[PET-OMat-S (machine-learned potential)] Ti₄C₂AsP (P6̄m2): heat of formation = -0.99 eV per atom
[DFT-HSE06] In₃Ga₄AlAs₈ (Pm): lattice parameter a = 6.792 Å, b = 4.117 Å, c-axis length = 14.27 Å, ρ = 5.200 g/cm^3, average nearest-neighbor distance = 2.491 Å, ∠(a, c) of the conventional cell = 90.02 °
[HSE12] LaCoAl (100) (P2₁/c), thickness t = 9.4 Å (remark: doubtful: it includes the strain energy of another functional's geometry): specific surface energy = 0.97 J/m^2
[SG4] TiTaAlC (P-6m2), neutral Ne interstitial, 32-atom cell: electronic density of states near the Fermi level (within about 0.4 eV) = 0.330 states/eV per atom
[DFT-HSE06] InAl₂PSb₂ (Cm): theoretical E_gap = 0.34 eV
[rVV10] ZrMoSeTe3 (P3m1), neutral Mo vacancy, 24-atom cell: electronic density of states near the Fermi level (within about 0.4 eV) = 0.694 states/eV per atom
[PET-OMat-S (machine-learned potential)] Fe5Ni3Ir3Ga (C2): heat of formation = -0.10 eV per atom
[PBE0] InGaSTe (P-6m2), As substituting for Te, 1 in 8: theoretical ε(lowest unoccupied) − ε(highest occupied) = 0.000 eV
[DFT-HSE06] Hf₂Ge (101) (I4/mcm), thickness t = 8.2 Å: theoretical E_gap = 0.00 eV [experimental value: bulk Hf2Ge (I4/mcm): band gap 0 eV (metallic, no gap)]
[DFT-HSE06] V₃InC₂ (P6₃/mmc): electronic density of states near the Fermi level (within about 0.4 eV) = 0.442 states/eV per atom
[DFT-PBEsol] Pt₃Pd₂, (110) film, approximately 8 Å thick, {100} in cubic notation: lattice parameter a = 3.900 Å, b = 19.46 Å, average nearest-neighbor distance = 2.703 Å, out-of-plane distance between the outermost atoms = 5.881 Å
[DFT-PBEsol] Ba₂CaTeO₆, (110) film, thickness: approx. 12 Å: lattice parameter a = 5.918 Å, b = 8.369 Å, average nearest-neighbor distance = 2.121 Å, out-of-plane distance between the outermost atoms = 11.19 Å
[TASK] SrGaAlSe₄ (P4/nbm): directionally averaged hole effective mass (harmonic mean) = 0.787 m_0
[MACE-MPA-0 (machine-learned potential)] PdPtSi₄ (Fdd2): bulk elastic modulus = 158 GPa
[DFT-HSE06] KB₃S₅ (P1), Ga_B defect (site 2 of 3), 1-in-12 replacement: theoretical max. energy gap near E_F = 3.592 eV, theoretical ε(lowest unoccupied) − ε(highest occupied) = 3.592 eV
[DFT-r2SCAN] TiRuP (P-62m): cell volume per atom = 13.7 Å³/atom
[DFT-PBEsol] Sc₅Si₂Te (Fmmm), Te_Sc× defect (9-fold site), 32 atoms/cell: electronic density of states near the Fermi level (within about 0.4 eV) = 1.105 states/eV per atom
[DFT-r2SCAN] SiTe₂ (silicon ditelluride), Sb_Si defect in a sheet, 1-in-8 replacement (remark: doubtful): energy of substitution = 0.97 eV
[DFT-r2SCAN] ZrMnCu4 (F-43m): bulk elastic modulus = 139 GPa
[DFT-HSE06] LiHTe (Pmc21), (110) surface, 3.7 Å film: theoretical E_gap = 4.02 eV
[DFT-HSE06] Nb₈Ir (110) (I4/mmm), thickness t = 20.5 Å: theoretical E_gap = 0.00 eV
[HISS] Co₃PtNi₂, (001) film, ~10 Å thick, outermost Co replaced by Fe (remark: doubtful: the run may have ended in a false, metastable or unconverged electronic or spin state): electronic density of states near the Fermi level (within about 0.2 eV) = 0.213 states/eV per atom, spin polarization ratio near the Fermi energy = 3.34 %, largest local magnetic moment (spin contribution) = 3.420 μB
[PBEsol+DMFT] 413 MAX phase Ti₄AlN₃, Sb_Al defect, Sb doping level: 16.7%: long-time d-shell moment in the paramagnet (maximum over sites) = 0.087 μB, maximum equal-time d-shell moment = 1.556 μB
[DFT-PBEsol] Fe₂Co₃Ni₃ (P4̄m2): electronic density of states near the Fermi level (within about 0.4 eV) = 0.929 states/eV per atom, spin polarization ratio near the Fermi energy = -37.06 %, largest local magnetic moment (spin contribution) = 2.686 μB
[DFT-r2SCAN] FeIr5In4 (P4/mmm), (110) surface, 8.5 Å film: specific surface energy = 1.63 J/m^2
[DFT-r2SCAN] MgAuCu2 (P4/mmm), neutral N interstitial, 32-atom cell: electronic density of states near the Fermi level (within about 0.4 eV) = 0.305 states/eV per atom
[DFT-r2SCAN] NiZrP₂ (P4/nmm), Sb_P defect (8-fold site), 1-in-16 replacement: electronic density of states near the Fermi level (within about 0.4 eV) = 0.473 states/eV per atom
[vdW-DF-C09] Ti4Al3 (Cmmm), Si substituting for Al, 1 in 12: electronic density of states near the Fermi level (within about 0.4 eV) = 0.667 states/eV per atom
[DFT-HSE06] Hf₂ZrNbN₄ (I4̄m2), V_N× defect (next to 3 Hf, 1 Nb and 2 Zr), 32 atoms/cell: electronic density of states near the Fermi level (within about 0.4 eV) = 0.312 states/eV per atom
[DFT-r2SCAN] HfZr₂NbN₄ (110) (P4/mmm), thickness t = 4.5 Å: theoretical E_gap = 0.00 eV
[HSE12s+SOC] Cs₂ZnSnTe₄ (100) (I4̄2m), thickness t = 9.0 Å: theoretical direct gap E_g,dir = 1.973 eV
[r2SCAN+SOC] MoAlN2 (P3m1), (11-20) surface, 6.0 Å film: ionization energy = 3.82 eV